First-principles data

Q: What does Boltzmann equation in PET-MAD, on a structure that the potential relaxed and DFT didn't give for KInHf2N4 (R-3m) (temperature: 300)?
A: The coherence fraction κC/κL at 300 K (MLIP, BTE) is 2.25 %, the relative contribution of four-phonon processes to the scattering of heat-carrying modes at 300 K, from the Boltzmann transport equation with a machine-learned potential is 8.0 %, the phonon MFP at 50% of cumulative κL at 300 K from the Boltzmann transport equation with an MLIP is 23.3 nm, the κph(300 K) along a from Boltzmann transport with a machine-learned force field is 15.36 W m⁻¹ K⁻¹, the BTE-calculated LTC along the b axis at 300 K using a machine-learning force field (MLFF) is 15.36 W m⁻¹ K⁻¹ and the c-axis phonon thermal conductivity κph at T = 300 K (Boltzmann transport equation, MLFF) is 3.41 W m⁻¹ K⁻¹.

Task: estimate the Boltzmann equation in PET-MAD, on a structure that the potential relaxed and DFT didn't result for monoclinic HgMg3Bi2Na6O12 (P2, monoclinic) (temperature: 300).
Answer: coherence fraction κC/κL at 300 K (MLIP, BTE) 20.32 %, relative contribution of four-phonon processes to the scattering of heat-carrying modes at 300 K, from the Boltzmann transport equation with a machine-learned potential 5.5 %, phonon MFP at 50% of cumulative κL at 300 K from the Boltzmann transport equation with an MLIP 14.0 nm, κph(300 K) along a from Boltzmann transport with a machine-learned force field 2.74 W m⁻¹ K⁻¹, BTE-calculated LTC along the b axis at 300 K using a machine-learning force field (MLFF) 2.15 W m⁻¹ K⁻¹ and c-axis phonon thermal conductivity κph at T = 300 K (Boltzmann transport equation, MLFF) 1.94 W m⁻¹ K⁻¹

Task: estimate the Boltzmann equation in PET-MAD, on a structure that the potential relaxed and DFT didn't result for tetragonal Mg3Ba4K2Ge4S16 (I-42d, tetragonal) (temperature: 300).
Answer: coherence fraction κC/κL at 300 K (MLIP, BTE) 19.18 %, relative contribution of four-phonon processes to the scattering of heat-carrying modes at 300 K, from the Boltzmann transport equation with a machine-learned potential 5.2 %, phonon MFP at 50% of cumulative κL at 300 K from the Boltzmann transport equation with an MLIP 53.4 nm, κph(300 K) along a from Boltzmann transport with a machine-learned force field 1.08 W m⁻¹ K⁻¹, BTE-calculated LTC along the b axis at 300 K using a machine-learning force field (MLFF) 1.08 W m⁻¹ K⁻¹ and c-axis phonon thermal conductivity κph at T = 300 K (Boltzmann transport equation, MLFF) 1.01 W m⁻¹ K⁻¹

Task: estimate the Boltzmann equation in PET-OMat, on a structure that the potential relaxed and DFT didn't result for tetragonal VSO5 (P4/n, tetragonal) (temperature: 300).
Answer: coherence fraction κC/κL at 300 K (MLIP, BTE) 3.96 %, relative contribution of four-phonon processes to the scattering of heat-carrying modes at 300 K, from the Boltzmann transport equation with a machine-learned potential 9.0 %, phonon MFP at 50% of cumulative κL at 300 K from the Boltzmann transport equation with an MLIP 23.5 nm, κph(300 K) along a from Boltzmann transport with a machine-learned force field 8.36 W m⁻¹ K⁻¹, BTE-calculated LTC along the b axis at 300 K using a machine-learning force field (MLFF) 8.36 W m⁻¹ K⁻¹ and c-axis phonon thermal conductivity κph at T = 300 K (Boltzmann transport equation, MLFF) 3.23 W m⁻¹ K⁻¹

Q: What does Boltzmann equation in PET-OMat, on a structure that the potential relaxed and DFT didn't give for rhombohedral Ni2CaTeO6 (R-3, rhombohedral) (temperature: 300)?
A: The coherence fraction κC/κL at 300 K (MLIP, BTE) is 2.27 %, the relative contribution of four-phonon processes to the scattering of heat-carrying modes at 300 K, from the Boltzmann transport equation with a machine-learned potential is 4.4 %, the phonon MFP at 50% of cumulative κL at 300 K from the Boltzmann transport equation with an MLIP is 49.2 nm, the κph(300 K) along a from Boltzmann transport with a machine-learned force field is 12.89 W m⁻¹ K⁻¹, the BTE-calculated LTC along the b axis at 300 K using a machine-learning force field (MLFF) is 12.89 W m⁻¹ K⁻¹ and the c-axis phonon thermal conductivity κph at T = 300 K (Boltzmann transport equation, MLFF) is 4.43 W m⁻¹ K⁻¹.

Task: estimate the Boltzmann equation in PET-MAD, on a structure that the potential relaxed and DFT didn't result for Cu3Mg2SbO6 (C2/m) (temperature: 300).
Answer: coherence fraction κC/κL at 300 K (MLIP, BTE) 1.43 %, relative contribution of four-phonon processes to the scattering of heat-carrying modes at 300 K, from the Boltzmann transport equation with a machine-learned potential 12.3 %, phonon MFP at 50% of cumulative κL at 300 K from the Boltzmann transport equation with an MLIP 88.7 nm, κph(300 K) along a from Boltzmann transport with a machine-learned force field 14.44 W m⁻¹ K⁻¹, BTE-calculated LTC along the b axis at 300 K using a machine-learning force field (MLFF) 9.86 W m⁻¹ K⁻¹ and c-axis phonon thermal conductivity κph at T = 300 K (Boltzmann transport equation, MLFF) 35.47 W m⁻¹ K⁻¹

Task: estimate the Boltzmann equation in PET-MAD, on a structure that the potential relaxed and DFT didn't result for GeO2 (C2/m) (temperature: 300).
Answer: coherence fraction κC/κL at 300 K (MLIP, BTE) 1.32 %, relative contribution of four-phonon processes to the scattering of heat-carrying modes at 300 K, from the Boltzmann transport equation with a machine-learned potential 2.2 %, phonon MFP at 50% of cumulative κL at 300 K from the Boltzmann transport equation with an MLIP 74.5 nm, κph(300 K) along a from Boltzmann transport with a machine-learned force field 24.63 W m⁻¹ K⁻¹, BTE-calculated LTC along the b axis at 300 K using a machine-learning force field (MLFF) 45.90 W m⁻¹ K⁻¹ and c-axis phonon thermal conductivity κph at T = 300 K (Boltzmann transport equation, MLFF) 23.24 W m⁻¹ K⁻¹
In the lab, GeO2 (P42/mnm) shows a thermal conductivity of 52.9 W/(m K) (film, 1100 nm, along c, 300 K, time-domain thermoreflectance).

Q: What does Boltzmann equation in PET-OMat, on a structure that the potential relaxed and DFT didn't give for tetragonal SnPt2Ti2Si (I-42d, tetragonal) (temperature: 300)?
A: The coherence fraction κC/κL at 300 K (MLIP, BTE) is 2.30 %, the relative contribution of four-phonon processes to the scattering of heat-carrying modes at 300 K, from the Boltzmann transport equation with a machine-learned potential is 3.2 %, the phonon MFP at 50% of cumulative κL at 300 K from the Boltzmann transport equation with an MLIP is 119.7 nm, the κph(300 K) along a from Boltzmann transport with a machine-learned force field is 14.84 W m⁻¹ K⁻¹, the BTE-calculated LTC along the b axis at 300 K using a machine-learning force field (MLFF) is 14.84 W m⁻¹ K⁻¹ and the c-axis phonon thermal conductivity κph at T = 300 K (Boltzmann transport equation, MLFF) is 13.64 W m⁻¹ K⁻¹.

Task: estimate the Boltzmann equation in PET-MAD, on a structure that the potential relaxed and DFT didn't result for monoclinic CdMgSb2 (P2_1/c, monoclinic) (temperature: 300).
Answer: coherence fraction κC/κL at 300 K (MLIP, BTE) 9.00 %, relative contribution of four-phonon processes to the scattering of heat-carrying modes at 300 K, from the Boltzmann transport equation with a machine-learned potential 13.0 %, phonon MFP at 50% of cumulative κL at 300 K from the Boltzmann transport equation with an MLIP 57.9 nm, κph(300 K) along a from Boltzmann transport with a machine-learned force field 1.40 W m⁻¹ K⁻¹, BTE-calculated LTC along the b axis at 300 K using a machine-learning force field (MLFF) 1.11 W m⁻¹ K⁻¹ and c-axis phonon thermal conductivity κph at T = 300 K (Boltzmann transport equation, MLFF) 1.30 W m⁻¹ K⁻¹

Task: estimate the Boltzmann equation in PET-OMat, on a structure that the potential relaxed and DFT didn't result for rhombohedral FeNaO2 (R-3m, rhombohedral) (temperature: 300).
Answer: coherence fraction κC/κL at 300 K (MLIP, BTE) 2.16 %, relative contribution of four-phonon processes to the scattering of heat-carrying modes at 300 K, from the Boltzmann transport equation with a machine-learned potential 7.3 %, phonon MFP at 50% of cumulative κL at 300 K from the Boltzmann transport equation with an MLIP 17.0 nm, κph(300 K) along a from Boltzmann transport with a machine-learned force field 13.21 W m⁻¹ K⁻¹, BTE-calculated LTC along the b axis at 300 K using a machine-learning force field (MLFF) 13.21 W m⁻¹ K⁻¹ and c-axis phonon thermal conductivity κph at T = 300 K (Boltzmann transport equation, MLFF) 6.20 W m⁻¹ K⁻¹

Task: estimate the Boltzmann equation in PET-MAD, on a structure that the potential relaxed and DFT didn't result for cubic SnCs4Te4 (P-43n, cubic) (temperature: 300).
Answer: coherence fraction κC/κL at 300 K (MLIP, BTE) 39.91 %, relative contribution of four-phonon processes to the scattering of heat-carrying modes at 300 K, from the Boltzmann transport equation with a machine-learned potential 6.7 %, phonon MFP at 50% of cumulative κL at 300 K from the Boltzmann transport equation with an MLIP 21.9 nm, κph(300 K) along a from Boltzmann transport with a machine-learned force field 0.34 W m⁻¹ K⁻¹, BTE-calculated LTC along the b axis at 300 K using a machine-learning force field (MLFF) 0.34 W m⁻¹ K⁻¹ and c-axis phonon thermal conductivity κph at T = 300 K (Boltzmann transport equation, MLFF) 0.34 W m⁻¹ K⁻¹

Task: estimate the Boltzmann equation in PET-MAD, on a structure that the potential relaxed and DFT didn't result for hexagonal AlBa3N3 (P6_3/m, hexagonal) (temperature: 300).
Answer: coherence fraction κC/κL at 300 K (MLIP, BTE) 10.04 %, relative contribution of four-phonon processes to the scattering of heat-carrying modes at 300 K, from the Boltzmann transport equation with a machine-learned potential 13.9 %, phonon MFP at 50% of cumulative κL at 300 K from the Boltzmann transport equation with an MLIP 17.1 nm, κph(300 K) along a from Boltzmann transport with a machine-learned force field 1.60 W m⁻¹ K⁻¹, BTE-calculated LTC along the b axis at 300 K using a machine-learning force field (MLFF) 1.60 W m⁻¹ K⁻¹ and c-axis phonon thermal conductivity κph at T = 300 K (Boltzmann transport equation, MLFF) 2.91 W m⁻¹ K⁻¹